Crystal; Symmetry; Case; Theory; Remark; Result; experiment
CsCl-type argentous fluoride; -; +1% biaxial strain in the (001) plane; PET-OMat-S (machine-learned potential); -; lowest zone-center optical phonon frequency (negative if imaginary) 112.1 cm⁻¹; -
ZrHfO4; P-4m2; -; PBEsol; -; volume 10.9 A^3/atom; -
HfMg2GeO6; No. 146; -; MACE-MPA-0 (machine-learned potential); -; volume 10.8 A^3/atom; -
GePb3C4; No. 25; -; r2SCAN+rVV10; -; E_f 0.98 eV atom⁻¹; -
aluminum monophosphide; No. 205; -; MACE-MPA-0 (machine-learned potential); -; "calculated Vickers hardness (empirical relation) 6.177 GPa; longitudinal sound speed in the polycrystalline material 7.433 km s⁻¹; polycrystalline transverse sound velocity 4.052 km s⁻¹; elastic Debye temperature θD 501.5 K"; AlP (F-43m): microindentation hardness 5.5 GPa, Debye temperature 687 K (300 K)
6H-carborundum; -; -; rVV10; -; total energy with respect to the P3m1 structure -784.9 meV atom⁻¹; -
TiSiC2; No. 156; -; PBEsol; -; directionally averaged hole effective mass (harmonic mean) 0.585 m_0; -
copper monoxide; No. 131; -; PBEsol; "doubtful; without LO-TO splitting"; maximum zone-center phonon frequency (no LO-TO splitting) 539 cm⁻¹; CuO (monoclinic (tenorite), C2/c): highest zone-centre phonon 625 cm⁻¹ (powder, 300 K, Raman spectroscopy)